DFT results

With DFT-HSE06, we obtain for substitutional antimony on the mercury site (SbHg) (next to 1 Se and 3 Te) in Cd4Hg2Se3Te3 (P3m1) (1 out of 6) a calculated widest gap in the density of states around EF of 0.821 eV and a calculated energy separation between the highest filled and lowest empty states of 0.000 eV. With DD-RSH-CAM, we obtain for substitutional erbium on the molybdenum site (ErMo) in powellite (CaMoO4) (1 out of 8) (remark: doubtful) a calculated widest gap in the density of states around EF of 2.481 eV. Measurements on undoped CaMoO4 (I41/a) find a band gap of 4.76 eV (single crystal, optical absorption edge). With RS-DDH, we obtain for neutral interstitial fluorine (F_i) in CsClF6 (R-3) (supercell of 24 atoms) a calculated widest gap in the density of states around EF of 6.209 eV, a calculated energy separation between the highest filled and lowest empty states of 6.209 eV, a total spin moment ms of the cell of 1 Bohr magnetons and a max. atomic spin moment ms of 0.505 Bohr magnetons. Calculations on substitutional antimony on the sulfur site (SbS) (site 5 of 5) in W2Mo2S5Se3 (Cm) (Sb doping level: 20%) with HSE06+D3(BJ) yield a calculated widest gap in the density of states around EF of 0.492 eV and a calculated energy separation between the highest filled and lowest empty states of 0.000 eV. With DFT-PBEsol, we obtain for Ga substituting for V in tetragonal LaVO4 (I41/amd) (1 in 6) a calculated widest gap in the density of states around EF of 2.804 eV and a calculated energy separation between the highest filled and lowest empty states of 0.000 eV. When LaVO4 (P21/c) is measured, the optical gap is 3.4 eV (roughly, from a Tauc plot that assumes an indirect gap, at room temperature, by diffuse reflectance, on a polycrystal). Calculations on substitutional cadmium on the scandium site (CdSc) (4-fold site) in CaMgSc4O8 (R3m) (1 out of 16) with r2SCAN+rVV10 yield a calculated widest gap in the density of states around EF of 4.326 eV and a calculated energy separation between the highest filled and lowest empty states of 0.000 eV. With DFT-HSE06, we obtain for In6AlPAs6 (Imm2) a calculated widest gap in the density of states around EF of 0.722 eV and a calculated energy separation between the highest filled and lowest empty states of 0.722 eV. With r2SCAN+D3(BJ), we obtain for LiNbO3-type ZnSnO3 a calculated widest gap in the density of states around EF of 2.057 eV and a calculated energy separation between the highest filled and lowest empty states of 2.057 eV. As measured, it has a band gap of 3.4 eV.